DFT results

With LDA, we obtain for Zn3In2S6 [No. 156] a volume per atom of 20 Å^3/atom. Experiment gives it a volume of 22.29 Å³/atom (diffraction).
With LDA (VWN)+SOC, we obtain for MoAl2 [No. 139] a density of states within about 0.2 eV of the Fermi energy of 0.902 states/eV per atom and a mean carrier speed at the Fermi energy of 3.027 10⁵ m/s.
With PBE, we obtain for TaMoIrCo5 [Amm2] (+2% biaxial strain in the (001) plane) a total magnetic moment per atom of 0.3 μB per atom.
Calculations on GaAlO3 [No. 146] (under biaxial strain of +2.25% in the (0001) plane) with HSE06@PBE yield a calculated lowest direct band-gap energy E_dir of 4.776 eV. Measurements on GaAlO3 (alloy, R-3c) find a band gap of 6.45 eV (film, XPS energy-loss onset).
With HSE06+D3(BJ), we obtain for cuprite (copper(I) oxide) (under biaxial strain of +0.75% in the (001) plane) a calculated lowest direct band-gap energy E_dir of 2.013 eV. When unstrained Cu2O (cuprite, Pn-3m) is measured, the band gap is 2.2 eV.
Calculations on phosphorus(V) fluoride [No. 194] with r2SCAN yield a calculated E_gap of 8.6 eV.
Calculations on Y2Ag3CrF12 [No. 143] with PBE+U yield an E_f of -3.0 eV atom⁻¹.
With r2SCAN, we obtain for PbCdSe2 [P-6m2] (on the lattice of PbZnSe2) a density of states within about 0.2 eV of the Fermi energy of 0.362 states/eV per atom.
With MACE-MPA-0 (machine-learned potential), we obtain for KBiHf2S6 [P4/mmm] a volume per atom of 25 Å^3/atom.
Calculations on Tl2CdSe2O6 [R-3m] with MACE-MPA-0 (machine-learned potential) yield a compression modulus of 49 GPa.
Calculations on TiCuSn [No. 186] ([1-100], [11-20] shear strain component = +3%) with PBE yield a density of states within about 0.2 eV of the Fermi energy of 0.520 states/eV per atom.
Calculations on ZrPtS2Se2 [No. 156] with HSE06 yield a calculated E_gap of 0.5 eV.
With PBE, we obtain for Fe2Pt3Pd3 [No. 99] (under biaxial strain of -0.75% in the (001) plane) a unit-cell edge length a of 3.868 Å, a length of lattice vector c of 7.870 Å, a calculated density of 14.33 g/cm^3, an average distance from each atom to its closest neighbor of 2.735 Å, a minimum first-shell distance around Pd of 2.735 Å and a distance from palladium to the furthest atom in its first coordination sphere of 2.764 Å.
With r2SCAN, we obtain for defect chalcopyrite cadmium gallium selenide [No. 82] an average high-frequency dielectric constant of 6.635 and a n_∞ (orientational average) of 2.576. In experiments on it, the electronic permittivity is 6.2 (along c).
Calculations on FeCoNi [No. 38] (ε_biax = +3% in the (001) plane, all other strains zero) with MACE-MPA-0 (machine-learned potential) yield a strain energy per atom of 23.95 meV atom⁻¹ and an avg. in-plane stress (+ = tension) of 10.45 GPa.
Calculations on kappa-aluminum oxide ([001], [010] shear strain component = +4.5%) with rigid-ion Morse (force field) yield a strain energy per atom of 5.861 meV atom⁻¹ and a τ_shear of 4.793 GPa.